DFT results

DFT-r2SCAN gives double perovskite barium magnesium tungstate (Fm-3m, cubic) a K0 of 136 GPa. Experiment gives Ba2MgWO6 (Fm-3m) a bulk modulus of 137 GPa (powder, high-pressure equation of state).
DFT-r2SCAN gives K4CaU3O12 (Im-3m, cubic) a K0 of 106 GPa.
DFT-r2SCAN gives Sr4O(SeO3)Se2 (Pm, monoclinic) a K0 of 51 GPa.
DFT-r2SCAN predicts that La2CuZn4Ga3 (P-4m2, tetragonal) has a K0 of 82 GPa.
DFT-r2SCAN predicts that GaCr3HfSe8 (R3m, rhombohedral) has a K0 of 56 GPa.
DFT-r2SCAN predicts that La3Rh4Al2 (C2/m, monoclinic) has a K0 of 96 GPa.
DFT-r2SCAN gives VCoNiPt (Pmmm, orthorhombic) a K0 of 208 GPa.
DFT-r2SCAN gives Y2NiGaGe5 (Amm2, orthorhombic) a K0 of 89 GPa.
DFT-r2SCAN gives Sc2Mg2Ir4B (I4/mmm, tetragonal) a K0 of 162 GPa.
DFT-r2SCAN gives MoNiPt6 (P4/mmm, tetragonal) a K0 of 257 GPa.
DFT-r2SCAN predicts that V2Fe3Ge2 (R3m, rhombohedral) has a K0 of 227 GPa.
DFT-r2SCAN predicts that MnPt4Cu3 (I4/mmm, tetragonal) has a K0 of 204 GPa.